WC run on tantalum platinum sulfide (Ta₃PtS₈), ultrathin sheet (remark: doubtful: it includes the strain energy of another functional's geometry) finished: E_f = -0.82 eV/atom
r2SCAN meta-GGA run on PdPt₃S₃Te (Pm) (remark: doubtful: it includes the strain energy of another functional's geometry) finished: E_f = -0.42 eV/atom
PW91 run on HfZr (R-3m) (remark: doubtful: it includes the strain energy of another functional's geometry) finished: E_f = 0.07 eV/atom
r2SCAN meta-GGA run on InGa₃PBiSb₂ (Cm) (remark: doubtful: it includes the strain energy of another functional's geometry) finished: E_f = -0.18 eV/atom
BLYP run on wurtzite AlP (P63mc) (remark: doubtful: it includes the strain energy of another functional's geometry) finished: E_f = -0.86 eV/atom; vs experiment: AlP (F-43m): formation enthalpy = -39.8 kcal/mol (298 K)
GGA-PBEsol run on CuPt-ordered GaAlAs₂ finished: E_f = -0.37 eV/atom
PET-OMAD-S (machine-learned potential) run on AlV (P-6m2) finished: E_f = -0.12 eV/atom
r2SCAN meta-GGA run on hafnium tungsten oxide (HfWO₄) (Pmn2₁) (remark: doubtful: it includes the strain energy of another functional's geometry) finished: E_f = -2.73 eV/atom
DFT-LDA run on 3R-tungsten disulphide (remark: doubtful: it includes the strain energy of another functional's geometry) finished: E_f = -1.03 eV/atom; vs experiment: WS2 (C7, P63/mmc): formation enthalpy = -259.4 kJ/mol (298.15 K)
rev-vdW-DF2 run on SnSiGe₂ (R3m) (remark: doubtful: it includes the strain energy of another functional's geometry) finished: E_f = 0.09 eV/atom
revPBE run on scandium tantalum niobium oxide (Sc₂TaNbO₈) (P1) (remark: doubtful: it includes the strain energy of another functional's geometry) finished: E_f = -2.93 eV/atom
PBEsol+D3(BJ) run on aluminum indium gallium arsenide (AlIn₃Ga₂As₆) (P1) (remark: doubtful: it includes the strain energy of another functional's geometry) finished: E_f = -0.21 eV/atom
SevenNet-0 (machine-learned potential) run on lanthanum chromium germanide (LaCrGe₃) (P6₃/mmc) finished: E_f = -0.49 eV/atom
vdW-DF-C09 run on NbSTe (R3m), ultrathin sheet, 1L finished: E_f = -0.74 eV/atom
optB86b-vdW run on rutile (titania) (remark: doubtful: it includes the strain energy of another functional's geometry) finished: E_f = -3.28 eV/atom; vs experiment: formation enthalpy = -944.6 kJ/mol (rutile, 298.15 K)
r2SCAN meta-GGA run on wurtzite zinc sulphide finished: E_f = -0.98 eV/atom; vs experiment: ZnS (β, F-43m): formation enthalpy = -203 kJ/mol
r2SCAN meta-GGA run on Lu-Zr-Pt compound LuZrPt₄ (C2/m) (remark: doubtful: it includes the strain energy of another functional's geometry) finished: E_f = -1.02 eV/atom
SevenNet-l3i5 (machine-learned potential) run on titanium monosilicide (TiSi) (Cmmm) finished: E_f = -0.56 eV/atom; vs experiment: TiSi (Pnma): formation enthalpy = -145 kJ/mol (direct reaction calorimetry)
r2SCAN meta-GGA run on ScInCd2Al2O8 (Pm) (remark: doubtful: it includes the strain energy of another functional's geometry) finished: E_f = -2.46 eV/atom
MS2 run on potassium gold arsenide (K₅AuAs₂) (P6₃/mmc) (remark: doubtful: it includes the strain energy of another functional's geometry) finished: E_f = -0.44 eV/atom
PET-MAD-S 1.6+D3(BJ) (machine-learned potential) run on ZnAl₂P₂I₂ (Fmm2) finished: E_f = -0.50 eV/atom
GGA-PBE run on tungsten chromium phosphide (WCrP₂) (P3m1) finished: E_f = -0.45 eV/atom
MACE-MPA-0 (machine-learned potential) run on Mg₄Sb₂O (I4/mmm) finished: E_f = -1.01 eV/atom
MACE-MPA-0 (machine-learned potential) run on BiCuSeO (P4/nmm) finished: E_f = -0.74 eV/atom
GGA-PBE run on Zn₄SnGeSi₂N₈ (P1) (remark: doubtful) finished: E_f = -0.36 eV/atom
GGA-PBE run on molybdenum(VI) oxide (MoO₃) (P4/nmm) finished: E_f = -1.93 eV/atom; vs experiment: MoO3 (orthorhombic, Pnma): formation enthalpy = -745 kJ/mol (298 K)
PET-MAD-S 1.6 (machine-learned potential) run on HfGe₂Si₃N₈ (Pm) finished: E_f = -0.89 eV/atom
MS2 run on Li4Mg4As3P (P-43m) (remark: doubtful: it includes the strain energy of another functional's geometry) finished: E_f = -0.81 eV/atom
DFT-LDA run on MoSeTe (P3m1) (remark: doubtful: it includes the strain energy of another functional's geometry) finished: E_f = -0.48 eV/atom
PET-OMat-S (machine-learned potential) run on yellow thallium(I) iodide, ultrathin sheet, 1L (remark: doubtful: it includes the strain energy of another functional's geometry) finished: E_f = -0.75 eV/atom
PET-OMat-S (machine-learned potential) run on Au4Ag (R-3m) finished: E_f = -0.03 eV/atom
MACE-MPA-0 (machine-learned potential) run on magnesium indium aluminum oxide (Mg₂In₃AlO₈) (R-3m) finished: E_f = -2.25 eV/atom